How well do first-principles methods describe TbCuAs2 (P4/nmm)?

Lattice constant a: expt.: 3.901 Å (293 K, diffraction); 3.882 Å (ZrCuSi2 type, 11 K, high-resolution neutron powder diffraction) | calculated: PBEsol 3.881 Å
Volume: expt.: 18.83 Å³/atom (293 K, diffraction) | calculated: PBE 19.01 Å³/atom; r2SCAN 18.71 Å³/atom; SevenNet-l3i5 (machine-learned potential) 18.96 Å³/atom; PBEsol 17.92 Å³/atom
Lattice constant c: expt.: 9.867 Å (ZrCuSi2 type, 11 K, high-resolution neutron powder diffraction); 9.901 Å (powder X-ray diffraction) | calculated: PBEsol 9.516 Å